When CaWO₄ [I4₁/amd] is calculated with DFT-PBE, the bulk modulus K is 70 GPa. As measured, CaWO4 (scheelite, I41/a) has a bulk modulus of 74 GPa (powder, ADXRD in diamond-anvil cell).

When WO2 [R3m] is calculated with rVV10, the bulk modulus K is 112 GPa.

When Au [Fm-3m] is calculated with optB86b-vdW, the bulk modulus K is 159 GPa. As measured, it has a bulk modulus of 172 GPa (298 K, adiabatic, polycrystalline average).

We ran DFT (LDA) on SrIn₂ [P6/mmm] (remark: doubtful: it relaxed to a cell whose proportions differ from the given one's by over 8%) and found that its bulk modulus K is 40 GPa.